Calculated properties

Q: What does r2SCAN+U give for Ba4Ni3Cr(P2O7)4 in P1, No. 1?
A: The formation energy is -2.58 eV/atom.

Task: estimate the r2SCAN meta-GGA result for BiSbO3 in P21/c.
Answer: formation energy -1.36 eV/atom

Q: What does r2SCAN meta-GGA give for CaCu3AlSi in P2/m, No. 10?
A: The formation energy is -0.31 eV/atom.

Task: estimate the r2SCAN+U result for Ti24Nb2O53 in C2, No. 5.
Answer: formation energy -3.24 eV/atom

Task: estimate the DFT (PBEsol) result for Al6Zr20N15 in Amm2, No. 38.
Answer: formation energy -1.48 eV/atom

Q: What does r2SCAN meta-GGA give for Na2Pd3Pt3GeSi3 in Cm, No. 8?
A: The formation energy is -0.65 eV/atom.

Q: What does PBE0 give for Li7AlNb2O10 in P-1, No. 2?
A: The formation energy is -2.57 eV/atom.

Task: estimate the r2SCAN meta-GGA result for Li2CdGeO4 in Pmn2_1, No. 31.
Answer: formation energy -1.93 eV/atom

Q: What does DFT (PBEsol) give for KSbS2 in P2/c, No. 13?
A: The formation energy is -0.72 eV/atom.

Q: What does r2SCAN meta-GGA give for Rb2Ga2O(BO3)2 in P2_1/c, No. 14?
A: The formation energy is -2.33 eV/atom.

Q: What does r2SCAN+rVV10 give for PbS2 in I4/mcm, No. 140?
A: The formation energy is -0.42 eV/atom.

Q: What does r2SCAN+rVV10 give for NaMo3Se3 in P63/mmc?
A: The formation energy is -0.70 eV/atom.

Q: What does r2SCAN+D4 give for GeSiSe3 in C2/m, No. 12?
A: The formation energy is -0.34 eV/atom.

Q: What does r2SCAN meta-GGA give for CdSe3I2 in P-3, No. 147?
A: The formation energy is -0.33 eV/atom.

Task: estimate the r2SCAN meta-GGA result for YScS3 in Pnma, No. 62.
Answer: formation energy -2.30 eV/atom

Q: What does r2SCAN+U+rVV10 give for Ni(HNO3)(NO3)2 in Pc, No. 7?
A: The formation energy is -0.55 eV/atom.

Q: What does r2SCAN+rVV10 give for ordered Hg0.5Cd0.5Te0.2Se0.2S0.6 in I-4, No. 82?
A: The formation energy is -0.46 eV/atom.

Q: What does r2SCAN meta-GGA give for TlHf2S4 in P21/m?
A: The formation energy is -1.56 eV/atom.

Task: estimate the r2SCAN meta-GGA result for B2 RhAl in Pm-3m.
Answer: formation energy -1.17 eV/atom
Experiment gives RhAl (Pm-3m) a formation enthalpy of -212.7 kJ/mol, or -1.102 eV/atom (powder, direct synthesis calorimetry).

Q: What does r2SCAN meta-GGA give for Li4Sr2CaGe2N6 in Cm, No. 8?
A: The formation energy is -0.75 eV/atom.

Q: What does r2SCAN+U give for FeGa7(BAs4O16)(AsO4)5 in C2?
A: The formation energy is -1.73 eV/atom.

Q: What does r2SCAN+U give for Li3FeAl2O6 in I-42d, No. 122?
A: The formation energy is -2.63 eV/atom.

Q: What does r2SCAN+rVV10 give for Si9C9F in P-3m1, No. 164?
A: The formation energy is -0.49 eV/atom.

Task: estimate the r2SCAN meta-GGA result for Zr19TiSnSb12N3 in P312.
Answer: formation energy -0.95 eV/atom

Q: What does r2SCAN meta-GGA give for ordered Hf0.5Zr0.5NI0.5Br0.5 in Pm, No. 6?
A: The formation energy is -1.78 eV/atom.

Q: What does r2SCAN meta-GGA give for Fe2RuIr in Fm-3m, No. 225?
A: The formation energy is -0.09 eV/atom.

Task: estimate the HSE06 hybrid DFT result for Sr5V3O13 in P6_3/m, No. 176.
Answer: formation energy -2.88 eV/atom

Task: estimate the r2SCAN meta-GGA result for YHf5Zr10O29F in P1.
Answer: formation energy -3.64 eV/atom

Q: What does DFT (PBEsol) give for Hf in I-43d, No. 220?
A: The formation energy is 0.10 eV/atom.

Task: estimate the HSE06 hybrid DFT result for Li2LaGeN3 in C2/m, No. 12.
Answer: formation energy -0.66 eV/atom

Task: estimate the r2SCAN meta-GGA result for BaCuGa in P4/nmm.
Answer: formation energy -0.27 eV/atom

Q: What does r2SCAN meta-GGA give for LaTaC2 in Pnma, No. 62?
A: The formation energy is -0.44 eV/atom.